Simulation summary

With PBEsol, we obtain for the (110) surface of VAu4 [I4/m] (4.5 Å film) a total magnetic moment per atom of 0.43 Bohr magnetons per atom. Calculations on rhombohedral Mn3ZnMgLiO8 [R3m] with PBEsol yield a total magnetic moment per atom of 0.57 Bohr magnetons per atom. With PBE, we obtain for a (11-20) slab of trigonal NiMnSeTe [P3m1] (3.9 Å film) (remark: doubtful) a total magnetic moment per atom of 0.77 Bohr magnetons per atom. Calculations on a (010) slab of orthorhombic FeMgF4 [Cmmm] (3.4 Å film) with PBEsol yield a total magnetic moment per atom of 0.68 Bohr magnetons per atom. Calculations on a film with its surfaces parallel to the (0001) planes of SnMn3 (about 8 Å thick) with PBE yield a total magnetic moment per atom of 1.61 Bohr magnetons per atom. With PBEsol, we obtain for PdFe [R-3m] a total magnetic moment per atom of 1.64 Bohr magnetons per atom. As measured, PdFe (alloy, Fm-3m) has a saturation moment per atom of 1.685 μB (magnetic induction). Calculations on the (0001) surface of Co3Ir [P63/mmc] (8.2 Å film) with r2SCAN+rVV10 yield a total magnetic moment per atom of 1.71 Bohr magnetons per atom. Calculations on a (0001) slab of corundum V2O3 (4.7 Å film) with PBEsol yield a total magnetic moment per atom of 0.78 Bohr magnetons per atom.